BaGeMnS₄ (space group Fdd2, orthorhombic) / PBEsol+DMFT at 600 K, paramagnetic / largest DMFT instantaneous on-site magnetic moment (z component): 4.79 μB / largest screened local moment along one axis from paramagnetic DMFT: 4.76 μB / paramagnetic DFT+DMFT gap: 2.59 eV
barium trimolybdate (space group P2₁/c, monoclinic) / HSE06 / calculated electronic band gap: 3.77 eV
AlTe₃Y (space group Ama2, orthorhombic) / r2SCAN+rVV10 / net spin moment: 0.00 Bohr magnetons per atom
pseudobrookite-type iron dititanate / r2SCAN+U / max. atomic moment: 3.40 μB / saturation magnetisation μ_0M_s: 0.00 T / energy change from FM to the most stable non-FM ordering: -13 meV per magnetic atom
Na2GaH5 (space group I41/amd) / r²SCAN / calculated electronic band gap: 4.34 eV
AgO₆V₂ (space group P-1, triclinic) / HSE06 / volume per atom: 14.0 Å³ per atom
BiCoTi(100) surface (space group F-43m, cubic), no spin / PBEsol (remark: may be polar) / surface energy: 2.02 J/m²
Au₅Pd₂ (space group C2/c, monoclinic) / r²SCAN / shear modulus G: 37 GPa / Young's modulus: 104 GPa
BiLaSn(021) surface (space group Cmcm, orthorhombic) / r2SCAN+rVV10 / surface energy: 0.91 J/m²
wolframite-type scandium niobate(111) surface (space group P2/c, monoclinic) / r²SCAN / surface energy: 1.27 J/m²
rocksaline MgMoN₂ / r2SCANh / formation energy: -1.06 eV atom⁻¹
Ag2HgSiTe2S2 (space group C2) / r²SCAN / net spin moment: 0.00 Bohr magnetons per atom
rock-salt titanium carbide(100) surface (space group Fm-3m, cubic) / r²SCAN / surface energy: 1.78 J/m²; vs measured: TiC (Fm-3m): mean surface energy 1.19 J/m² (polycrystal)
calcium carbide (space group I4/mmm, tetragonal) / diffusion Monte Carlo on cohesion (with LDA's fixed nodes, against r2SCAN) / change in cohesive energy on going from DFT to diffusion QMC: -0.03 eV atom⁻¹
Mn₃OsV₄ (space group Pmmm, orthorhombic) / OFR2 / formation energy: -0.33 eV atom⁻¹
H₅Mg₂Ni₂ (space group P4/mmm, tetragonal) / PBEsol / formation energy: -0.26 eV atom⁻¹
Cl₈Li₂Mg₃ (space group C2/m, monoclinic) / r²SCAN / volume per atom: 21.2 Å³ per atom
N₃Y₂Zr(10-13) surface (space group P-3m1, trigonal) / r²SCAN / surface energy: 1.62 J/m²
TiFe5 (space group P-3m1) / the RPA on formation and cohesion (on r2SCAN's orbitals) / RPA cohesive energy: 4.33 eV atom⁻¹
silver thioarsenate (space group Pmn2₁, orthorhombic) / HSE06, with r2SCAN's spin-orbit correction / calculated bandgap of the PV cell absorber: 1.70 eV
MgCdSi2P4 (space group I-4) / HSE06 / calculated Eg^dir: 2.11 eV
CuLi₃N₂Sr (space group Imma, orthorhombic) / r²SCAN / bulk modulus K: 69 GPa
Ge₂LaRh (space group Cmcm, orthorhombic) / r2SCAN+rVV10 / volume per atom: 20.5 Å³ per atom
Ga₂N₂TaTi₃ (space group P3m1, trigonal) / r²SCAN / net spin moment: 0.00 Bohr magnetons per atom
AlAsSi₆ (space group R3m, rhombohedral) / r2SCAN+rVV10 / bulk modulus K: 88 GPa
ReTa(100) surface (space group Pm-3m, cubic) / r²SCAN / surface energy: 3.76 J/m²
cubic potassium hexahydridosilicate (space group Fm-3m, cubic), reaction: release_H2 / the RPA on a reaction (on r2SCAN's orbitals) / RPA H₂ release energy: 0.43 eV per molecule
B₆Mn₂Y (space group Immm, orthorhombic), double counting: fixed, kelvin: 600 / r2SCAN+DMFT at 600 K with a fixed double counting, paramagnetic / DMFT gap in the paramagnetic phase: 0.0 eV
Cd₂Se₃Zn (space group Imm2, orthorhombic) / HSE06 / calculated electronic band gap: 1.71 eV; vs measured: Cd2Se3Zn (alloy, P63mc): band gap 1.99 eV (295 K, photoluminescence)
Ge₃PrRh(110) surface (space group I4mm, tetragonal) / r²SCAN / surface energy: 1.13 J/m²
MnPd₄(310) surface (space group I4/m, tetragonal) / r²SCAN / surface energy: 1.73 J/m²
CdMg₂Te₅Zn₂ (space group I-4m2, tetragonal) / HSE06 / calculated electronic band gap: 2.33 eV